Calculated properties

| compound | space group | case | functional | remark | result | experiment |
|---|---|---|---|---|---|---|
| silver antimonide Ag₃Sb | Pmmn | - | DFT-PBEsol | - | V/N 18.6 Å³ per atom | volume 19.03 Å³/atom (diffraction) |
| intermetallic Be₂Ti | Fd3̄m | pressurized to 9 GPa | DFT-r2SCAN | - | magnetic moment per atom 0.40 μB/atom | - |
| ordered KTa₀.₅Nb₀.₅O₃ | Pm | -1.5% (001) biaxial strain | PET-MAD-S 1.6+D3(BJ) (machine-learned potential) | - | V/N 12.6 Å³ per atom | - |
| SnSSe | Cc | - | LDA (VWN) | - | calculated E_gap 0.93 eV | SnSSe (alloy, P-3m1): band gap 1.59 eV (nanostructure, diffuse reflectance) |
| SnCdO2 | Cm | Cm order with 100% unlike pairs | DFT-PBE | - | calculated E_gap 0.75 eV | - |
| ordered AlTa₀.₅Nb₀.₅O₄ | Pnc2 | biaxially strained by +1.5% in the (100) plane, cell otherwise fixed | DFT-r2SCAN | doubtful | electron band mass 1.16 m_e | - |
| In2O2Te | I4/mmm | - | SevenNet-l3i5 (machine-learned potential) | - | lowest zone-center optical phonon frequency (negative if imaginary) -58.69 cm^-1 | - |
| hexagonal molybdenum disilicide | - | - | optB88-vdW | - | enthalpy of formation -0.31 eV atom⁻¹ | MoSi2 (I4/mmm): formation enthalpy -131.4 kJ/mol (298 K) |
| intermetallic La₃Pb | Pm3̄m | - | DFT-PBEsol | - | νH 0.272; longitudinal wave velocity of the polycrystalline aggregate 3.076 km/s; transverse wave speed cT in a polycrystalline solid 1.722 km/s; Debye temperature from elastic constants 181.8 K | - |
| HfSeTe | - | two-dimensional (2D) nanosheet, biaxially strained in plane by +6% | PW91 | without LO-TO splitting | highest optical phonon frequency at Γ 174 cm^-1 | - |
| ordered W₀.₂₅Mo₀.₇₅Te₂ | P6̄m2 | - | rVV10 | - | enthalpy of formation -0.12 eV atom⁻¹ | - |
| TaNbN | P3m1 | - | DFT-r2SCAN | - | V/N 13.6 Å³ per atom | - |